Q: What does BLYP give for TiSn2HfO8 (space group P-1)?
A: The electron effective mass is 1.08 m_e.

Task: estimate the DFT (PBEsol) result for a 2D slab of ScInSb2S6 (remark: doubtful).
Answer: electron affinity 4.86 eV

In the lab, unstrained PtHg2 (P4/mmm) shows a volume of 21.33 Å³/atom (diffraction).
Q: What does r2SCAN meta-GGA give for PtHg2 (space group P4/mmm) (+1.5% uniaxial strain along [110])?
A: The volume is 22.6 Å³/atom.

Measurements on Tl4PbI6 (Pbam) find a band gap of 2.35 eV (295 K, optical absorption edge).
Q: What does HSE03 give for orthorhombic Tl4PbI6 (space group #55)?
A: The computed smallest direct gap is 2.625 eV.

Q: What does PET-OMAD-S (machine-learned potential) give for hexagonal HfSiC2 (space group #186) (remark: without LO-TO splitting)?
A: The highest zone-center phonon is 800 cm-1.

Q: What does r2SCAN+D3(BJ) give for rhombohedral BiSbSe2Te (space group #160)?
A: The hole mass (harmonic mean over directions) is 0.298 m_e.

Q: What does HSEsol give for a sheet of SnPtS4?
A: The computed band gap is 2.14 eV.

Q: What does r2SCAN meta-GGA give for HfNb2N3 (space group P4/mmm) (at 1.5 GPa)?
A: The lattice constant a is 3.134 Å, the lattice constant c is 13.38 Å, the density is 10.27 g/cm³, the mean distance to the nearest neighbour is 2.194 Å, the shortest distance from Hf to its first shell of neighbours is 2.202 Å and the longest distance from Hf to its first shell of neighbours is 2.237 Å.

In experiments on unstrained FeSi (P213), the smallest direct gap is 0.08 eV (single crystal, 4.2 K, infrared reflectivity and THz spectroscopy).
Task: estimate the GW (G0W0@PBE) result for ε-iron monosilicide (uniaxial [001] strain of -2%) (remark: doubtful: the step to a band edge, which was taken from another method's bands, may not hold here).
Answer: computed smallest direct gap 0.190 eV

Task: estimate the SevenNet-l3i5 (machine-learned potential) result for cubic TiSi2 (titanium disilicide) (space group #225) (remark: without LO-TO splitting).
Answer: highest zone-center phonon 314 cm-1

Task: estimate the DFT (PBE) result for tetragonal YMn2Ge2C (space group #123).
Answer: magnetic moment 0.21 μB/atom

Q: What does rigid-ion Morse (force field) give for trigonal BaSrCaMgSi2O8 (space group #156) (uniaxial [0001] strain of +1.5%)?
A: The energy relative to the unstrained cell is 1.872 meV/atom and the uniaxial stress, positive in tension is 2.979 GPa.